Computed values

According to GGA-PBEsol, cubic IrSi (F-43m) (at 12 GPa) (remark: without LO-TO splitting) has a top optical phonon of 463 cm⁻¹.
At the GGA-PBEsol level, monoclinic ordered Si0.75Sn0.25 (Cm) (remark: without LO-TO splitting) shows a top optical phonon of 392 cm⁻¹.
At the SevenNet-0+D3(BJ) (machine-learned potential) level, rhombohedral ordered In0.5Ga0.5Se (R3m) (on the lattice of InGaS2) (remark: without LO-TO splitting) shows a top optical phonon of 290 cm⁻¹.
At the GGA-PBE level, trigonal GdLuO3 (P3m1) (remark: without LO-TO splitting) shows a top optical phonon of 497 cm⁻¹.
According to PET-OMat-S (machine-learned potential), Co2Ru3Al5 (Cmmm) (remark: without LO-TO splitting) has a top optical phonon of 378 cm⁻¹.
According to MACE-MPA-0 (machine-learned potential), orthorhombic Pb3HfSn2O9 (Cmmm) (remark: without LO-TO splitting) has a top optical phonon of 746 cm⁻¹.
At the DFT-LDA level, L10 NiCu (P4/mmm) (-2.4% biaxial strain in the (001) plane) (remark: without LO-TO splitting) shows a top optical phonon of 301 cm⁻¹.
At the PET-MAD-S 1.6 (machine-learned potential) level, monoclinic In2Al3BN6 (Cm) (remark: without LO-TO splitting) shows a top optical phonon of 865 cm⁻¹.
At the DFT-LDA level, orthorhombic TlPbCl2Br (Pmma) (remark: without LO-TO splitting) shows a top optical phonon of 228 cm⁻¹.
According to DFT-LDA, an atomically thin sheet of InSe (+1% biaxial strain in its plane) (remark: without LO-TO splitting) has a top optical phonon of 230 cm⁻¹.
As measured, unstrained GaSb (zinc blende, F-43m) has a highest zone-centre phonon of 225.6 cm⁻¹ (Raman scattering). At the GGA-PBE level, GaSb (on the lattice of InSb) (remark: without LO-TO splitting) shows a top optical phonon of 155 cm⁻¹.
At the GGA-PBEsol level, tetragonal Pb2BiNbO6 (P4/mmm) (remark: without LO-TO splitting) shows a top optical phonon of 703 cm⁻¹.
According to PBE+D3(BJ), monoclinic Lu2PCl2Br (P2/m) (remark: without LO-TO splitting) has a top optical phonon of 374 cm⁻¹.
At the SevenNet-l3i5 (machine-learned potential) level, orthorhombic Ga2AlAs3 (Imm2) (+2% biaxial strain in the (001) plane, other dimensions held) (remark: without LO-TO splitting) shows a top optical phonon of 311 cm⁻¹.
According to MACE-MPA-0+D3(BJ) (machine-learned potential), tetragonal KScTi2O6 (I-42m) (remark: without LO-TO splitting) has a top optical phonon of 798 cm⁻¹.
According to PET-OMat-S (machine-learned potential), rhombohedral Co2Cu3Al2 (R3m) (remark: without LO-TO splitting) has a top optical phonon of 324 cm⁻¹.
At the EAM (force field) level, L10 FePd (remark: without LO-TO splitting) shows a top optical phonon of 243 cm⁻¹.
At the GGA-PBE level, trigonal ScInYN3 (P-3m1) (remark: without LO-TO splitting) shows a top optical phonon of 585 cm⁻¹.
At the PET-OMAD-S (machine-learned potential) level, orthorhombic TaPtSi2 (Pmn21) (remark: without LO-TO splitting) shows a top optical phonon of 400 cm⁻¹.
In experiments on unstrained RbBrF6 (R-3), the highest zone-centre phonon is 564 cm⁻¹ (powder, Raman spectroscopy at room temperature). At the GGA-PBEsol level, RbBrF6 (R-3) (on the lattice of CsBrF6) (remark: without LO-TO splitting) shows a top optical phonon of 550 cm⁻¹.
At the GGA-PBEsol level, Rb4HCl3 (P4/mmm) (-0.5% biaxial strain in the (100) plane) (remark: without LO-TO splitting) shows a top optical phonon of 547 cm⁻¹.
According to PET-OMAD-S (machine-learned potential), monoclinic VNbMo2 (P2/m) (remark: without LO-TO splitting) has a top optical phonon of 262 cm⁻¹.
According to rSCAN, InBP2 (P-4m2) (remark: without LO-TO splitting) has a top optical phonon of 646 cm⁻¹.
According to PET-OMat-S (machine-learned potential), Hf6BSn2 (P-62m) (remark: without LO-TO splitting) has a top optical phonon of 491 cm⁻¹.